First-principles data

At the AM05 level, Na2InAlSe4 (space group I-4) shows a m_h* (harmonic average over directions) of 0.607 m0, a G_Hill of 9.19 GPa, an E_VRH of 24.59 GPa, an elastic stiffness coefficient c11 of 51.32 GPa and an elastic stiffness coefficient c12 of 20.59 GPa.
According to DD-r2SCANH+SOC, C5H3BrN2O2 (space group P1) (4 GPa) has a calculated E_g of 4.0 eV.
According to DFT-r2SCAN, Co (cobalt) (space group Cmcm) (FM spin arrangement) has a net magnetic moment μ of 1.8 μB per atom. In experiments on Co (phase not stated), the saturation moment per atom is 1.72 μB (saturation, low temperature).
According to PBEsol+DMFT, NiPbPrRhSb (space group P4/nmm) (remark: 4f levels left out) has a calculated E_g of 0.0 eV.
At the SevenNet-0 (machine-learned potential) level, YGaN2 (space group C2/m) shows an atomic volume of 12 Å3/atom.
According to r2SCAN+D3(BJ), C6H6AlIO2 (space group P-1) (remark: doubtful: the cell isn't fully relaxed) has an average electron effective mass of 4.36 m0.
According to DFT-HSE06, Br2CsH (space group I4/mcm) (strained +1.5% in shear between [110] and [001]) has a calculated direct gap E_g,dir of 5.658 eV, a strain energy of -0.397 meV atom⁻¹ and a τ of 0.068 GPa.
At the LAK level, Cs2CuF6Rh (space group Fm-3m) shows an absorption edge at α = 10 μm⁻¹ of 0.991 eV, a reflectance R at λ = 589 nm of 65.42 %, an index of refraction at 589 nm of 0.211, an extinction coefficient k at 589 nm of 0.987, an index of refraction at 193 nm of 1.951 and an extinction coefficient k at 193 nm of 0.959.
According to evGW0@r2SCAN, BaCaAg2As2 (space group P-3m1) (-1.5% uniaxial strain along [11-20]) (remark: doubtful) has a calculated direct gap E_g,dir of 0.298 eV.
At the DFT (LDA) level, CaO6RuSr2 (space group I4/m) (-1.6% (001) biaxial strain) shows an electronic density of states near the Fermi level (within about 0.2 eV) of 0.458 states/eV per atom, a spin polarization around the Fermi energy of 50.60 %, a largest single-site spin moment (m_max) of 0.874 μB, a strain energy of 4.628 meV atom⁻¹ and a mean in-plane stress σ_∥ (positive = tensile) of -3.861 GPa.
At the r2SCAN+D3(BJ) level, CdFO2Sb (space group P2_1/m) (under uniaxial strain of +2% in the [010] direction) shows a calculated E_g of 2.5 eV.
According to r2SCAN+D3(BJ), C6H17SbN2O5 (space group P-1) (on the lattice of C6H17AsN2O5) has an average electron effective mass of 1.21 m0.
At the DFT-r2SCAN level, CCr2Mo (space group Cmcm) (under uniaxial strain of -1.5% in the [100] direction) shows a cell length a of 2.886 Å, a b lattice parameter of 8.565 Å, a c lattice constant of 6.751 Å, a calculated density of 8.436 g/cm^3, an average nearest-neighbor distance ⟨d_NN⟩ of 2.119 Å and a shortest center-to-vertex distance in the Mo coordination polyhedron of 2.276 Å.
According to WC, AlCo4GeMn2 (space group P4/mmm) (under uniaxial strain of +3% in the [001] direction) has a net magnetic moment μ of 1.1 μB per atom.
According to DFT (LDA), a 2D sheet of S4Se2Sn3 has a VBM depth below vacuum of 6.4 eV.
According to DFT (LDA), Al4CoCu2 (space group C2/m) (+3% (001) biaxial strain) has an electronic density of states near the Fermi level (within about 0.2 eV) of 0.520 states/eV per atom.
According to DFT (LDA), SnO2 (tin dioxide) (space group Fd-3m) (remark: doubtful: it includes the strain energy of another functional's geometry) has a ΔH_f of -1.8 eV per atom. As measured, SnO2 (tetragonal, P42/mnm) has a formation enthalpy of -580.7 kJ/mol (298 K).
At the PET-MAD-S 1.6 (machine-learned potential) level, Br6CaSi (space group R-3) shows a bulk elastic modulus of 25 GPa.
At the SevenNet-l3i5 (machine-learned potential) level, AgRh7 (space group R-3m) shows an elastic stiffness coefficient c44 of 42.81 GPa, a ν (Hill average) of 0.356, an aggregate compressional wave velocity V_P of 5.068 km s⁻¹, a transverse elastic wave velocity in the polycrystal of 2.396 km s⁻¹ and an elastic-constant Debye temperature T_D of 327.7 K.
According to SCAN, PbS7SeZn7 (space group P3m1) (remark: doubtful: it includes the strain energy of another functional's geometry) has a ΔH_f of -0.8 eV per atom.
According to DFT-r2SCAN, GeIn2O6Zn (space group P-6m2) has an atomic volume of 12 Å3/atom.
According to DFT-r2SCAN, Ba2InGaO5 (space group Cm) (+1% biaxial strain in the (001) plane) has a cell length a of 11.48 Å, a b lattice parameter of 4.271 Å, a c lattice constant of 6.230 Å, a calculated density of 6.104 g/cm^3, an average nearest-neighbor distance ⟨d_NN⟩ of 2.102 Å and a shortest center-to-vertex distance in the Ga coordination polyhedron of 1.829 Å.
At the DFT-PBEsol level, La3O (space group R-3c) shows an atomic volume of 26 Å3/atom.
According to SevenNet-0 (machine-learned potential), BiCu2O2Se2Y (space group Cmm2) (Cmm2 configuration) has a G_Hill of 24.67 GPa, an E_VRH of 66.69 GPa, a frequency of the highest optical mode at Γ in the computed cell of 494.2 cm^-1, a ΔE relative to the P4mm configuration of 2.403 meV atom⁻¹, a ν (Hill average) of 0.351 and an aggregate compressional wave velocity V_P of 3.802 km s⁻¹.
According to DFT-r2SCAN, BaS4SnSr (space group P2_1/m) has a m_h* (harmonic average over directions) of 0.687 m0.
At the DFT-r2SCAN level, PbGe4SiN8 (space group I-4) shows a bulk elastic modulus of 189 GPa.
At the PET-OMAD-S+D3(BJ) (machine-learned potential) level, Sr6N2BiSb (space group Fm-3m) shows an atomic volume of 26 Å3/atom.
At the PET-OMat-S (machine-learned potential) level, BGa2InP4 (space group R3m) shows a ΔH_f of -0.1 eV per atom.
According to HSE12s, wurtzite zinc telluride (space group P6_3mc) has a calculated E_g of 2.3 eV. Experiment gives ZnTe (P63mc) a band gap of 2.3 eV (nanostructure, micro-photoluminescence of single nanowires at room temperature).
At the r2SCAN+rVV10 level, MoTa5 (space group P-3m1) shows an electronic density of states near the Fermi level (within about 0.2 eV) of 1.089 states/eV per atom.
At the DFT-r2SCAN level, Al5As4In2P3 (space group R3m) (4 GPa) shows a m_h* (harmonic average over directions) of 0.297 m0.
At the r2SCANh level, Mg2CdPbSeTe3 (space group Pm) shows a calculated direct gap E_g,dir of 2.502 eV.